Calculated properties

rhombohedral HgCuMg2O4 (R3m) | LDA | magnetic moment: 0.13 μB/atom
orthorhombic MnCrO4 (Cmmm), P = 5 GPa | LDA | magnetic moment: 0.14 μB/atom [observed: Mn0.5Cr0.5O2 (alloy, orthorhombically distorted rutile, CaCl2 type, Pnnm) at ambient pressure: saturation moment per atom 0.107 μB]
hexagonal Mo3TiS8 (P-6m2) | PBEsol | density of states within about 0.4 eV of the Fermi level: 0.127 states/eV per atom
orthorhombic AgAuCu2 (Pmm2), +1% (001) biaxial strain, out-of-plane dimension fixed | PBE | calculated band gap: 0.00 eV
cubic tricesium bismuthide (Fm-3m) | r2SCAN | volume: 51.5 Å³/atom
orthorhombic AlRhRu (Pmmm) | PBEsol | magnetic moment: 0.17 μB/atom
hexagonal TiIn2MnO6 (P-6m2) | revPBE | largest spin moment on one atom: 3.530 μB
rhombohedral caesium lead fluoride (R3c) | PBEsol | lattice constant a: 6.833 Å | density: 6.036 g/cm³ [observed: a = 6.85, c = 16.12 Å (neutron powder diffraction); CsPbF3 (Pm-3m): density 6 g/cm³]
zincblende gallium monophosphide (F-43m), [110] axis strained uniaxially by +1% | PET-OMat-S (machine-learned potential) | energy relative to the unstrained cell: 0.764 meV/atom | uniaxial stress, positive in tension: 1.197 GPa
orthorhombic Al4NiTi (Amm2), under +4.5% shear between [100] and [001] | PBEsol | density of states within about 0.2 eV of the Fermi level: 0.537 states/eV per atom | energy relative to the unstrained cell: 8.500 meV/atom | shear stress: 4.209 GPa
trigonal Nb2TaC3 (P-3m1), (0001) in-plane biaxial strain of +1.6% | LAK | density of states within about 0.2 eV of the Fermi level: 0.332 states/eV per atom
ZnSn2GeO4 (Cm) | rev-vdW-DF2 | mean distance from the Zn site to its 4 nearest neighbours: 2.050 Å